Calculated properties

| crystal | symmetry | method | formation energy [eV per atom] | experimental value |
|---|---|---|---|---|
| B2 MgAg | Pm3̄m | r²SCAN+D3 | -0.22 | formation enthalpy -36.9 kJ/mol (273 K, tin solution calorimetry) |
| orthorhombic CaBi₂ | Cmcm | revPBE | -0.52 | - |
| NiB | Cmcm | BEEF-vdW | -0.21 | formation enthalpy -46.4 kJ/mol, or -0.24 eV/atom (orthorhombic, 298 K) |
| covellite CuS | P6₃/mmc | BLYP | -0.24 | formation enthalpy -53 kJ/mol (hexagonal) |
| PtTe | R-3m | optB86b-vdW | -0.31 | - |
| tetragonal Na₃MoO₄Cl | P4/nmm | r²SCAN+rVV10 | -2.23 | - |
| tetragonal ZrAu₂ | I4/mmm | GGA-PBEsol | -0.64 | - |
| galaxite (MnAl₂O₄) | - | r²SCAN | -2.95 | formation enthalpy -2100.4 kJ/mol (cubic, 298 K) |
| LiLuF4 | I41/a | MS2 | -3.67 | - |
| D024 HfPd₃ | - | optB86b-vdW | -0.90 | formation enthalpy -354 kJ/mol (powder, direct synthesis calorimetry) |
| orthorhombic YF₃ | - | PET-OMat (a learned potential that was trained on PBE), at its own relaxed structure and not DFT's | -4.12 | formation enthalpy -1720.8 kJ/mol |
| cubic YB₆ | Pm3̄m | r²SCAN+rVV10 | -0.47 | - |
| BGO (Bi₄Ge₃O₁₂) | - | HSE | -1.47 | - |
| Ba₄Cu₃Ge₂₀ clathrate | - | LAK | -0.23 | - |
| monoclinic TaPt₃ | P2₁/m | BEEF-vdW, with its ensemble's spread | -0.68 | - |
| KB3O5 | P21/c | PBE0 | -2.52 | K2B6O10 (phase not stated): formation enthalpy -1107.4 kcal/mol (polycrystal, 298 K, solution calorimetry) |
| tetragonal CsAg₅Te₃ | P4₂/mnm | RPBE | -0.31 | - |
| 6H-B phase of Ba₃NiSb₂O₉ | - | r²SCAN | -2.25 | - |
| gamma'-Bi₂MoO₆ | - | HSEsol | -1.60 | - |
| Tl4Ta2S11 | P-1 | r²SCAN, corrected for spin-orbit coupling | -0.64 | - |
| pyrite-type OsS₂ | Pa3̄ | HSE | -0.54 | formation enthalpy -146 kJ/mol (298 K) |
| tetragonal HoAu₂ | I4/mmm | PET-OMat (a learned potential that was trained on PBE), at its own relaxed structure and not DFT's | -0.90 | - |
| alpha-Al₂O₃ | - | HSE06+D3 | -3.24 | formation enthalpy -3.4735 eV/atom (rhombohedral, 298 K) |
| lillianite (Pb₃Bi₂S₆) | - | r²SCAN | -0.55 | - |
| rhombohedral InF₃ | R3̄c | SCAN | -2.79 | formation enthalpy -3.081 eV/atom |
| monoclinic Rb₂CO₃ | P2₁/c | optB88-vdW | -1.93 | formation enthalpy -2.037 eV/atom (298 K) |
| B2 ScIr | - | vdW-DF-cx | -1.04 | formation enthalpy -179.4 kJ/mol (powder, direct synthesis calorimetry) |
| B2 ScAg | Pm3̄m | optB86b-vdW | -0.31 | formation enthalpy -52.5 kJ/mol, or -0.272 eV/atom |
| rock-salt LuN | - | BLYP | -1.76 | formation enthalpy -339 kJ/mol, or -1.76 eV/atom (rock salt) |
| cubic Na₃Si₁₇ | Fd3̄m | revPBE+D3 | -0.03 | - |
| rhombohedral Bi₂Se₃ | - | r²SCAN+rVV10 | -0.44 | formation enthalpy -140.2 kJ/mol (298 K) |
| monoclinic CrP₄ | C2/c | RPBE | -0.24 | - |